DFT results

We ran DFT-LDA on BaCa3Pd in Pm-3m and found that its mean atomic volume is 35.3 A^3/atom.
When gold (Au) in No. 166 is calculated with GAM, the mean atomic volume is 18.9 A^3/atom. Measurements on Au (Fm-3m) find a volume of 16.88 Å³/atom (293 K, diffraction).
When tetragonal Ni3Ta is calculated with r²SCAN (remark: without LO-TO splitting), the highest optical phonon frequency at Γ is 254 1/cm.
We ran r²SCAN on ZnTe in F-43m (-1.5% biaxial strain in the (001) plane) and found that its mean atomic volume is 28.2 A^3/atom. Experiment gives unstrained ZnTe (F-43m) a volume of 28.08 Å³/atom (diffraction).
When Zr4W in I4/m is calculated with GGA-PBEsol, the mean atomic volume is 20.7 A^3/atom.
We ran rVV10 on beta-indium monoselenide in No. 194 (under uniaxial strain of +1% in the [1-100] direction) and found that its mean atomic volume is 31.0 A^3/atom.
We ran r2SCAN+D3(BJ)-ATM on In4CdP4Se in No. 160 (+1.2% [1-100]/[11-20] shear strain) and found that its computed bandgap energy is 0.88 eV.
We ran HISS on delafossite copper gallium oxide (remark: doubtful: it includes the strain energy of another functional's geometry) and found that its ΔE (vs. P63/mmc phase) is -0.03 meV per atom.
When Al2RbKO4 in No. 82 is calculated with MS1, the CBM effective mass is 0.41 m0.
When GaHg3Sr in No. 107 is calculated with SG4, the mean atomic volume is 24.7 A^3/atom.
When Pd2Co3La in No. 65 (under uniaxial strain of -2% in the [010] direction) is calculated with HISS, the net magnetization is 0.96 μ_B/atom.
When Hg2SiTe4 in No. 121 is calculated with PET-MAD-S 1.6 (machine-learned potential), the formation energy is -0.16 eV per atom.
When Mn in R-3m (+2% biaxial strain in the (0001) plane) is calculated with r²SCAN, the electronic DOS in a window of about ±0.2 eV centered on the Fermi energy is 1.372 states/eV per atom, the average Fermi velocity is 2.797 10⁵ m/s, the strain energy is 15.04 meV per atom and the direction-averaged in-plane stress σ_ip (positive for tension) is 10.98 GPa.
We ran SevenNet-0 (machine-learned potential) on Cu2Nb3 in No. 139 (remark: doubtful: it relaxed to a cell whose proportions differ from the given one's by over 8%) and found that its G_H is 12.78 GPa, its aggregate Young's modulus Y (VRH) is 37.52 GPa, its C11 is 209.3 GPa, its C12 is 206.7 GPa, its C13 is 189.6 GPa and its C33 is 189.6 GPa.
When 3R-molybdenum diselenide is calculated with vdW-DF2, the minimum optical phonon frequency ω_min at the Γ point (imaginary modes negative) is 143.7 1/cm.
When Zn2Au4CdMgBa2 in No. 21 is calculated with GGA-PBEsol, the mean atomic volume is 23.3 A^3/atom.